Computed values

MS-B86bl predicts that a (110)-oriented surface of MgPtPdGe (space group F-43m, cubic) (8.8 Å film) has an electronic density of states near the Fermi level (within about 0.2 eV) of 0.454 states/eV per atom. r²SCAN+D3(BJ)-ATM gives a (001)-oriented surface of Ag8Cu (space group P-1, triclinic) (12.2 Å film) an electronic density of states near the Fermi level (within about 0.2 eV) of 0.261 states/eV per atom. HSEsol gives a (110)-oriented surface of Ca3MgIn4 (space group P4/mmm, tetragonal) (13.1 Å film) (remark: doubtful: it includes the strain energy of another functional's geometry) a surface energy per unit area of 0.66 J m-2. r2SCAN predicts that As substituting for S in a sheet of HfZr2S3Se3 (1 in 12) has a calculated largest energy gap near the Fermi level of 0.986 eV and a calculated HOMO-LUMO gap of 0.000 eV. PBEsol predicts that a (100)-oriented surface of CuSnSbSe3 (space group P21/m, monoclinic) (8.1 Å film) has a mean nearest-neighbour (NN) spacing of 2.587 Å, an extent of the slab's atomic coordinates along the surface normal of 6.466 Å and a shortest interatomic distance of 2.441 Å. r2SCAN predicts that a neutral Se interstitial in Cd5Zn3Se2Te6 (space group R3m, rhombohedral) (48-atom cell, from the pure elements) has a defect formation enthalpy ΔHf of 0.80 eV. r2SCAN gives a neutral vacancy on the Ba sublattice (site 2 of 2) in Ba2NiCu (space group R3m, rhombohedral) (28-atom cell) an electronic density of states near the Fermi level (within about 0.4 eV) of 0.783 states/eV per atom. PBEsol predicts that a (10-10)-oriented surface of SrTe (space group P63/mmc, hexagonal) (15.9 Å film) has an electron affinity χ of 3.46 eV. Experimentally, SrTe (Fm-3m) has an electron affinity of 2.4 eV (temperature dependence of conductivity and thermionic emission). HSE06 gives a neutral vacancy on the F sublattice (site 1 of 2) in K5F4Cl (space group R-3m, rhombohedral) (40-atom cell, from the pure elements) (remark: doubtful: it includes the strain energy of another functional's geometry) a defect formation enthalpy ΔHf of 6.41 eV. PBEsol gives chalcopyrite CdSnSb2 a ΔHf of 0.01 eV per atom. HSE06 gives H substituting for O in La2BiO2 (space group I4/mmm) (1 in 10) an energy of substitution of 4.22 eV. r2SCAN predicts that Ba2SnPbRh2Ge4 (space group Amm2, orthorhombic) has a mass density of 7.786 g cm⁻³, a mean nearest-neighbour (NN) spacing of 2.736 Å, a cell parameter a of 6.641 Å, a cell parameter along the b axis of 6.629 Å, a c-axis length of 10.63 Å and a mean separation ⟨d⟩ between tin and its 5 closest neighbors of 2.828 Å. PBEsol predicts that a (11-20)-oriented surface of Mn2Fe5Co (space group P-6m2, hexagonal) (6.1 Å film) (remark: doubtful) has a surface energy per unit area of 3.42 J m-2. r²SCAN+SOC gives a neutral Pd vacancy (site 2 of 2) in Pd3Au12In (space group P4/mmm) (32-atom cell) an electronic density of states near the Fermi level (within about 0.4 eV) of 0.304 states/eV per atom. HSE06 predicts that La2OSe2 (space group Cmc21, orthorhombic) has a cell parameter a of 4.143 Å, a cell parameter along the b axis of 16.62 Å, a c-axis length of 7.454 Å, a mass density of 5.846 g cm⁻³, a mean nearest-neighbour (NN) spacing of 2.604 Å and a shortest interatomic distance of 2.311 Å. N12 predicts that a neutral Cr vacancy in CrPt5P (space group P4/mmm) (28-atom cell, from the pure elements) (remark: doubtful: it includes the strain energy of another functional's geometry) has a defect formation enthalpy ΔHf of 1.46 eV. rev-vdW-DF2 gives a sheet of NbSe2Cl2 (space group P-1) (1 layer) an electron affinity χ of 4.39 eV. HSE03+SOC gives the (10-11) surface of YScO3 (space group R-3) (9.1 Å film) a calculated Eg^dir of 4.051 eV. r2SCAN gives a (001)-oriented surface of TaNb10 (space group C2/m, monoclinic) (14.1 Å film) a mean nearest-neighbour (NN) spacing of 2.758 Å, an extent of the slab's atomic coordinates along the surface normal of 13.11 Å and a shortest interatomic distance of 2.667 Å. r2SCAN predicts that a Mo-for-Zr substitution (next to 12 Cr, 3 Ta and 1 Zr) in Zr3TaCr8 (space group Cm, monoclinic) (1 in 9) has an electronic density of states near the Fermi level (within about 0.4 eV) of 0.700 states/eV per atom. revM11 predicts that Sr2ZnTeO6 (space group C2/m) has a calculated largest energy gap near the Fermi level of 8.976 eV and a calculated HOMO-LUMO gap of 8.976 eV. When it is measured, the band gap is 4.14 eV (powder, 298 K, diffuse reflectance). PBEsol predicts that a (100)-oriented surface of Zr4RhGe (space group I422, tetragonal) (9.8 Å film) has a calculated bandgap of 0.00 eV. r2SCAN predicts that a Ti-for-Ca substitution in Ca2PtNi3 (space group R-3m, rhombohedral) (1 in 8) has an energy of substitution of 0.47 eV. r2SCAN predicts that a (001)-oriented surface of PtGeTe (space group P213, cubic) (9.4 Å film) has an E_vac − E_VBM of 4.80 eV. evGW0@PBEsol predicts that Bi3SbO2S4 (space group Cm, monoclinic) has a photon energy at which the absorption coefficient reaches 10 μm⁻¹ of 2.477 eV, a 589 nm reflectivity of 34.10 %, a real part of the complex refractive index at 589 nm of 3.807, an optical extinction coefficient at a wavelength of 589 nm of 0.031, a real part of the complex refractive index at 193 nm of 1.327 and an optical extinction coefficient at a wavelength of 193 nm of 2.041. r2SCAN predicts that a neutral F interstitial in MgV2ZrO6 (space group R3) (40-atom cell) has a greatest distance moved by any host atom of 0.225 Å. PBEsol predicts that a neutral vacancy on the Hf sublattice (next to 3 Se and 3 Te) in a sheet of Hf2PtSe3Te3 (27-atom cell, from the pure elements) has a defect formation enthalpy ΔHf of 4.91 eV. HSE06+D3(BJ) predicts that a 2D sheet of InGaSSe2 (space group R3m, rhombohedral) (1 layer) has a calculated Eg^dir of 1.357 eV. r²SCAN+SOC gives a (11-20)-oriented surface of Hf6InN (space group R-3, rhombohedral) (4.2 Å film) (remark: doubtful: it includes the strain energy of another functional's geometry) a surface energy per unit area of 2.06 J m-2. rVV10 predicts that Sc2CF2 (space group P-3m1, trigonal) (remark: doubtful) has a harmonic mean of the directional hole effective masses of 1.079 m_e. MS-PBEl gives Hf2TiC3 (space group P-3m1, trigonal) an electronic density of states near the Fermi level (within about 0.4 eV) of 0.146 states/eV per atom. PBEsol gives Fe4ZnGa (space group C2/m) an electronic density of states near the Fermi level (within about 0.2 eV) of 0.449 states/eV per atom, a spin polarization near EF of 11.44 %, a G_Hill of 65.62 GPa, a Hill Young's modulus EH of 175.7 GPa, a max. atomic spin moment ms of 2.262 μ_B and a VRH Poisson's ratio of 0.339.